Calculated properties

Compound	Space group	Case	Theory	Remark	Result	measured
TiY$_{3}$O$_{6}$	P$\bar{6}$2m, hexagonal	-	HSE06	-	net magnetization 0.1 μB per atom	-
WSSe	P3m1, trigonal	biaxial ε$_{∥}$ = +0.8%, (0001) plane	PBE+D3(BJ)	-	strain component in the direction normal to (0001) -0.278 %	-
Mg10Al3Sn	Cm	-	PET-MAD-S 1.6 (machine-learned potential)	-	incompressibility 46 GPa	-
lithium orthogermanate (Li$_{4}$GeO$_{4}$)	Cmcm, orthorhombic	-	PBEsol	-	effective mass of electrons 0.57 m_0	-
NiPdGeSi	P4mm, tetragonal	biaxial ε$_{∥}$ = +1.6%, (100) plane	PET-OMat-S (machine-learned potential)	-	energy relative to the unstrained structure 2.378 meV per atom; half-trace of the in-plane stress tensor (compression negative) 1.589 GPa	-
CrMoN2	P3m1	-	PET-OMat-S (machine-learned potential)	-	wavenumber of the lowest-lying optical phonon at the Brillouin zone centre (negative if imaginary) 118.9 cm^-1	-
RuWO$_{4}$	P$\bar{4}$2$_{1}$m, tetragonal	-	PET-MAD-S 1.6 (machine-learned potential)	-	wavenumber of the lowest-lying optical phonon at the Brillouin zone centre (negative if imaginary) 125.2 cm^-1	-
AuPdMgLi	F$\bar{4}$3m, cubic	-	optB86b-vdW	-	calculated band gap E$_{g}$ 0.0 eV	-
H$_{2}$HfWO$_{6}$	R$\bar{3}$, rhombohedral	-	PBE	-	a-axis lattice constant 4.693 Å; unit-cell edge length c 14.52 Å; volumetric mass density 8.278 g cm⁻³; mean distance to the closest neighbouring atom 1.575 Å	-
MnFeNi6	Fm-3m	-	PBEsol	-	DOS within ~0.2 eV of E$_{F}$ 0.795 states/eV per atom; spin polarization ratio near the Fermi energy -31.46 %; largest local magnetic moment (spin contribution) 3.165 μB	-
In3AlGaAs5	Cm	+0.5% uniaxial strain along [010]	HSE06@PBE	-	calculated band gap E$_{g}$ 0.8 eV	-
W$_{6}$C$_{5}$	C2/m, monoclinic	+1.5% axial strain along [100] at fixed cross-section	PBE	-	DOS within ~0.4 eV of E$_{F}$ 0.357 states/eV per atom; energy relative to the unstrained structure 4.763 meV per atom; uniaxial normal stress (compression negative) 8.785 GPa	-
RePtS$_{4}$	P2/m, monoclinic	pressure: 2 GPa	rev-vdW-DF2	-	DOS within ~0.2 eV of E$_{F}$ 0.537 states/eV per atom	-
vanadium monoboride (VB)	Fm$\bar{3}$m, cubic	-	LDA	-	volume per atom 9 Å^3/atom	VB (Cmcm): volume = 9.43 Å³/atom (diffraction)
ZnMg$_{2}$O$_{3}$	I4/mmm, tetragonal	+0.8% axial strain in the [100] direction	LDA	without LO-TO splitting	highest-frequency Γ mode without LO–TO splitting 573 cm^-1	-
Mg$_{2}$C$_{2}$O$_{3}$Se$_{3}$	C2, monoclinic	fixed Mg$_{2}$C$_{2}$O$_{3}$S$_{3}$ cell	r²SCAN	-	calculated E$_{g}$^dir 2.602 eV	-
manganese monotelluride (MnTe)	P6$_{3}$/mmc, hexagonal	-	PET-OMat-S (machine-learned potential)	not the ground state	volume per atom 23 Å^3/atom	MnTe (Fm-3m): volume = 26.73 Å³/atom (diffraction)
CuAu-ordered InGaP2	P-4m2	-	PBE+D3(BJ)	-	effective mass of electrons 0.08 m_0	InGaP2 (alloy, F-43m): electron mass = 0.092 m_e (film, optically detected cyclotron resonance)
Al$_{2}$LuLaO$_{6}$	R32, rhombohedral	biaxial ε$_{∥}$ = +1%, (0001) plane	PET-OMAD-S (machine-learned potential)	-	volume per atom 11 Å^3/atom	-
PtSnS$_{2}$Se$_{2}$	P3m1, trigonal	-1.2% axial strain in the [1$\bar{1}$00] direction	MACE-MPA-0+D3(BJ) (machine-learned potential)	-	energy relative to the unstrained structure 1.096 meV per atom; uniaxial normal stress (compression negative) -1.316 GPa	-
In2PAs	R-3m	-	PBEsol	-	elastic stiffness coefficient c$_{13}$ 62.46 GPa; elastic stiffness coefficient c$_{33}$ 107.3 GPa; elastic stiffness coefficient c$_{44}$ 45.64 GPa; direction-averaged Drude plasma frequency 6.708 eV; bare in-plane plasma frequency ω$_{p}$,ab 6.657 eV; ω$_{p}$ ∥ c 6.810 eV	-
GeZr$_{2}$O$_{6}$	Immm, orthorhombic	-	PBEsol	-	calculated E$_{g}$^dir 1.057 eV	-
Al4TeSeS2	-	2D form	BLYP	doubtful	ionization energy 5.4 eV	-
PbB$_{2}$SnO$_{6}$	R$\bar{3}$, rhombohedral	-	LAK	-	E$_{form}$ -2.3 eV/atom	-
SnAu$_{3}$	P$\bar{6}$m2, hexagonal	pressure: 10 GPa	LDA	-	a-axis lattice constant 2.938 Å; unit-cell edge length c 9.298 Å; volumetric mass density 16.95 g cm⁻³; mean distance to the closest neighbouring atom 2.851 Å; minimum first-shell distance around Sn 2.931 Å; maximum first-shell Sn–neighbour separation r$_{max}$ 2.938 Å	-
Nb3Co3Ge2Si	P-62m	-3% biaxial strain in the (10-10) plane, other dimensions held	LDA	-	DOS within ~0.2 eV of E$_{F}$ 0.876 states/eV per atom; largest local magnetic moment (spin contribution) 0.000 μB	-
Fe$_{2}$Ti$_{2}$Ba$_{2}$As$_{4}$O	I4/mmm, tetragonal	[001], [110] shear strain component = +2.25%	PET-MAD-S 1.6 (machine-learned potential)	-	energy relative to the unstrained structure 1.122 meV per atom; shear stress component 0.806 GPa	-
Sn$_{2}$Cu$_{2}$AgPd$_{3}$	Pm, monoclinic	biaxial ε$_{∥}$ = +0.8%, (001) plane	PBE	-	a-axis lattice constant 5.060 Å; unit-cell edge length b 4.594 Å; unit-cell edge length c 5.668 Å; volumetric mass density 9.977 g cm⁻³; mean distance to the closest neighbouring atom 2.746 Å; minimum first-shell distance around Cu 2.736 Å	-
VNaS$_{2}$	C2/m, monoclinic	biaxial ε$_{∥}$ = +3%, (001) plane	PBE	-	largest local magnetic moment (spin contribution) 1.802 μB	-
PtGe	Pnma	on the lattice of NiGe	r²SCAN	-	DOS within ~0.2 eV of E$_{F}$ 0.182 states/eV per atom	-
PtPI	-	free-standing 2D crystal, under an in-plane biaxial strain of +1%	r²SCAN	doubtful	conduction band minimum below the vacuum level 4.0 eV	-
SnSi2O6	C222	+3% biaxial strain in the (100) plane, other dimensions held	PBE	-	mean distance to the closest neighbouring atom 1.678 Å; minimum first-shell distance around O 1.640 Å; maximum first-shell O–neighbour separation r$_{max}$ 1.645 Å	-